{"compound": "PdPtGeSi", "space_group": "Pmn2_1", "method": "LDA (VWN)", "density of electronic states g(E) within roughly 0.2 eV on either side of the Fermi level [states/eV per atom]": 0.247}
{"compound": "zincblende gallium bismide", "system": "on the lattice of GaSb", "method": "vdW-DF-C09", "density of electronic states g(E) within roughly 0.2 eV on either side of the Fermi level [states/eV per atom]": 0.062}
{"compound": "chromium monosilicide", "space_group": "P2_13", "system": "+3% biaxial strain in the (001) plane, other dimensions held", "method": "r²SCAN", "density of electronic states g(E) within roughly 0.2 eV on either side of the Fermi level [states/eV per atom]": 1.055, "strain energy per atom [meV per atom]": 32.94, "average in-plane stress (tensile positive) [GPa]": 13.88}
{"compound": "CaF2-type PtGa2", "method": "r²SCAN", "density of electronic states g(E) within roughly 0.2 eV on either side of the Fermi level [states/eV per atom]": 0.355, "average v_F [10⁵ m/s]": 11.34, "Hill shear modulus [GPa]": 22.80, "modulus of elasticity (Hill average) [GPa]": 64.71, "elastic tensor component C11 [GPa]": 154.0, "elastic tensor component C12 [GPa]": 123.5}
{"compound": "AuCuSn8", "space_group": "C222", "method": "GGA-PBE", "density of electronic states g(E) within roughly 0.2 eV on either side of the Fermi level [states/eV per atom]": 0.447}
{"compound": "LiMgPtSn", "space_group": "F-43m", "method": "WC", "density of electronic states g(E) within roughly 0.2 eV on either side of the Fermi level [states/eV per atom]": 0.272}
{"compound": "SrAg2ZrSn2", "space_group": "R3m", "system": "+1.6% biaxial strain in the (0001) plane, other dimensions held", "method": "TPSS", "density of electronic states g(E) within roughly 0.2 eV on either side of the Fermi level [states/eV per atom]": 0.219}
{"compound": "Mo2ReS3Se3", "system": "two-dimensional structure, +1.5% biaxial strain in its plane", "method": "r²SCAN", "remark": "doubtful: the average over energy may be far from the value at the Fermi level itself, and can even change the other way", "density of electronic states g(E) within roughly 0.2 eV on either side of the Fermi level [states/eV per atom]": 0.354}
{"compound": "Ba2TiTe4", "space_group": "I4/mmm", "system": "on the lattice of Ba2ZrTe4", "method": "GGA-PBEsol", "remark": "doubtful", "density of electronic states g(E) within roughly 0.2 eV on either side of the Fermi level [states/eV per atom]": 0.296}
{"compound": "TiPt2NiSi4", "space_group": "Pm", "system": "-1% biaxial strain in the (010) plane", "method": "GGA-PBEsol", "density of electronic states g(E) within roughly 0.2 eV on either side of the Fermi level [states/eV per atom]": 0.564, "strain energy per atom [meV per atom]": 1.697, "average in-plane stress (tensile positive) [GPa]": -1.866}
{"compound": "TaPtSe4", "space_group": "P2/m", "method": "optB88-vdW", "density of electronic states g(E) within roughly 0.2 eV on either side of the Fermi level [states/eV per atom]": 0.557}
{"compound": "IrRhAg6", "space_group": "P-6m2", "method": "r²SCAN", "density of electronic states g(E) within roughly 0.2 eV on either side of the Fermi level [states/eV per atom]": 0.776}
{"compound": "B2 cobalt monoaluminide", "space_group": "Pm-3m", "method": "PW91", "density of electronic states g(E) within roughly 0.2 eV on either side of the Fermi level [states/eV per atom]": 0.429, "average v_F [10⁵ m/s]": 2.809}
{"compound": "VNb3N4", "space_group": "R-3m", "method": "r²SCAN", "density of electronic states g(E) within roughly 0.2 eV on either side of the Fermi level [states/eV per atom]": 0.567}
{"compound": "MgIr2Al", "space_group": "Fm-3m", "method": "r²SCAN", "density of electronic states g(E) within roughly 0.2 eV on either side of the Fermi level [states/eV per atom]": 0.251, "average v_F [10⁵ m/s]": 10.41}
{"compound": "WMoGeSi3", "space_group": "Amm2", "system": "+3% uniaxial strain along [100]", "method": "GGA-PBEsol", "remark": "doubtful", "density of electronic states g(E) within roughly 0.2 eV on either side of the Fermi level [states/eV per atom]": 0.111}
{"compound": "Ag2In2Sb", "space_group": "Cm", "method": "DFT-LDA", "density of electronic states g(E) within roughly 0.2 eV on either side of the Fermi level [states/eV per atom]": 0.372}
{"compound": "Sn3C2Ge", "space_group": "P3m1", "method": "PBE+D3(BJ)", "density of electronic states g(E) within roughly 0.2 eV on either side of the Fermi level [states/eV per atom]": 0.186}
{"compound": "Ta2Si3C5", "space_group": "P3m1", "method": "WC", "density of electronic states g(E) within roughly 0.2 eV on either side of the Fermi level [states/eV per atom]": 0.220}
{"compound": "LiLaCdP2", "space_group": "Pmmm", "system": "at 10 GPa", "method": "GGA-PBE", "density of electronic states g(E) within roughly 0.2 eV on either side of the Fermi level [states/eV per atom]": 0.205}
{"compound": "HfVSe4", "system": "two-dimensional structure", "method": "GGA-PBE", "density of electronic states g(E) within roughly 0.2 eV on either side of the Fermi level [states/eV per atom]": 0.428, "spin polarization near the Fermi level [%]": 75.75, "largest single-site spin moment (m_max) [μ_B]": 1.205}
{"compound": "Bi2RuFeO6", "space_group": "R3", "method": "LDA+U", "density of electronic states g(E) within roughly 0.2 eV on either side of the Fermi level [states/eV per atom]": 0.477, "spin polarization near the Fermi level [%]": -67.76, "largest single-site spin moment (m_max) [μ_B]": 4.018}
{"compound": "palladium", "method": "DFT-LDA", "density of electronic states g(E) within roughly 0.2 eV on either side of the Fermi level [states/eV per atom]": 2.077, "average v_F [10⁵ m/s]": 3.075, "Hill shear modulus [GPa]": 55.20, "modulus of elasticity (Hill average) [GPa]": 153.2, "elastic tensor component C11 [GPa]": 270.7, "elastic tensor component C12 [GPa]": 206.6, "experiment": "shear modulus = 44 GPa (fcc), Young's modulus = 117 GPa (99.5% purity), C11 = 227 GPa (cubic, single crystal, 298 K, adiabatic), C12 = 176.04 GPa (fcc, single crystal, 300 K, adiabatic)"}
{"compound": "vanadia", "space_group": "I4/mmm", "system": "on the lattice of Ta2O5", "method": "GGA-PBE", "density of electronic states g(E) within roughly 0.2 eV on either side of the Fermi level [states/eV per atom]": 0.387}
{"compound": "AgSn2", "space_group": "P6/mmm", "system": "on the lattice of AgBi2", "method": "LAK", "density of electronic states g(E) within roughly 0.2 eV on either side of the Fermi level [states/eV per atom]": 0.452, "average v_F [10⁵ m/s]": 8.879}
{"compound": "AlBNSb", "space_group": "Pmm2", "method": "LAK", "density of electronic states g(E) within roughly 0.2 eV on either side of the Fermi level [states/eV per atom]": 0.219, "average v_F [10⁵ m/s]": 7.742}
{"compound": "Co2Pd", "space_group": "P4/mmm", "system": "on the lattice of Co2Cu", "method": "GGA-PBEsol", "density of electronic states g(E) within roughly 0.2 eV on either side of the Fermi level [states/eV per atom]": 1.496, "average v_F [10⁵ m/s]": 2.695, "spin polarization near the Fermi level [%]": -74.52, "largest single-site spin moment (m_max) [μ_B]": 1.755}
{"compound": "Zr2CoCu", "space_group": "Pm", "system": "+1.5% uniaxial strain along [001], other dimensions held", "method": "GGA-PBEsol", "density of electronic states g(E) within roughly 0.2 eV on either side of the Fermi level [states/eV per atom]": 0.913, "average v_F [10⁵ m/s]": 2.238}
{"compound": "cubic titanium monocarbide", "system": "at 2.5 GPa", "method": "rSCAN", "density of electronic states g(E) within roughly 0.2 eV on either side of the Fermi level [states/eV per atom]": 0.130}
{"compound": "ferrous fluoride", "space_group": "P4_2/mnm", "system": "on the lattice of CoF2", "method": "GGA-PBEsol", "density of electronic states g(E) within roughly 0.2 eV on either side of the Fermi level [states/eV per atom]": 1.287, "spin polarization near the Fermi level [%]": -100, "largest single-site spin moment (m_max) [μ_B]": 3.564, "experiment": "unstrained FeF2 (rutile, P42/mnm): ordered moment = 4.05 μB (powder, for Fe, neutron diffraction)"}
{"compound": "cuprostibite (dicopper antimonide)", "system": "-1.5% biaxial strain in the (001) plane", "method": "PBE+rVV10L", "density of electronic states g(E) within roughly 0.2 eV on either side of the Fermi level [states/eV per atom]": 0.319}
{"compound": "HfRuMoN3", "space_group": "I4mm", "system": "on the lattice of HfTiMoN3", "method": "GGA-PBEsol", "remark": "doubtful", "density of electronic states g(E) within roughly 0.2 eV on either side of the Fermi level [states/eV per atom]": 0.804}